DFT results

Calculations on Na2BePbP2 (P3m1) with HSE yield an electron effective mass of 0.41 mₑ.

With rVV10, we obtain for hexagonal FeCo₄Ni (P6/mmm, no. 191) a density of electronic states g(E) within roughly 0.2 eV on either side of the Fermi level of 0.895 states/eV per atom, a spin polarization P close to the Fermi level of -64.46 %, an isotropic shear modulus μ (Hill approximation) of 72.93 GPa, a VRH-averaged elastic modulus E of 194.6 GPa, a c11 of 339.4 GPa and a c12 of 147.6 GPa.

With PET-OMat-S (machine-learned potential), we obtain for HfZr2Cu (P4/mmm) (remark: without LO-TO splitting) a highest phonon wavenumber at q = 0 (without LO–TO splitting) of 176 cm^-1.

Calculations on ZrS (P4/nmm) (-3% biaxial strain in the (110) plane) with LAK yield a density of electronic states g(E) within roughly 0.2 eV on either side of the Fermi level of 0.618 states/eV per atom, an average Fermi velocity of 4.485 10⁵ m/s, a strain energy per atom of 30.11 meV atom⁻¹ and a mean in-plane normal stress in the tension-positive convention of -9.368 GPa.

Calculations on monoclinic Pd₆MnNiS₈ (P2/m, no. 10) with PET-OMat-S (machine-learned potential) yield a V/N of 17.4 Å³/atom.

Calculations on triclinic PtCu₄Ni₂ (P1̄, no. 2) with optB86b-vdW (remark: doubtful: it includes the strain energy of another functional's geometry) yield an E_form of -0.04 eV atom⁻¹.

With GGA-PBEsol, we obtain for tetragonal Au₄Ga (I4̄2m, no. 121) a density of electronic states g(E) within roughly 0.2 eV on either side of the Fermi level of 0.394 states/eV per atom.

With GGA-PBEsol, we obtain for orthorhombic Ca₄HgTe₄S (Immm, no. 71) (remark: doubtful: the gap is so narrow that the bands may be inverted) an electron effective mass of 0.80 mₑ.

With MACE-MPA-0 (machine-learned potential), we obtain for In2Ga3As5 (Imm2) an E_form of -0.29 eV atom⁻¹.

Calculations on diyttrium carbide electride (+0.75% biaxial strain in the (10-10) plane) with GGA-PBEsol yield a V/N of 22.5 Å³/atom. Experiment gives unstrained Y2C (R-3m) a volume of 22.71 Å³/atom (diffraction).

With GGA-PBEsol, we obtain for orthorhombic CsTlCu₂Cl₄ (I222, no. 23) a calculated minimum direct band gap of 2.939 eV.

With HSE06@PBE, we obtain for Cd2As3I (C2/c) (+1% biaxial strain in the (010) plane) a calculated energy gap of 1.31 eV.

Calculations on tetragonal MgLa₂Zn₃Al₄ (P4̄m2, no. 115) with PET-OMAD-S (machine-learned potential) yield an E_form of -0.32 eV atom⁻¹.

With GGA-PBEsol, we obtain for monoclinic Mg₄ZnSeTe₄ (Cm, no. 8) (+0.75% biaxial strain in the (001) plane) (remark: doubtful) a hole eff. mass (directional harmonic avg.) of 0.402 mₑ.

With r²SCAN, we obtain for Y2SnN (P63/mmc) a density of electronic states g(E) within roughly 0.2 eV on either side of the Fermi level of 0.294 states/eV per atom.

With GGA-PBEsol, we obtain for orthorhombic UAu₂ (Cmmm, no. 65) a longest Au–X distance (X = first-shell neighbor) of 3.136 angstrom.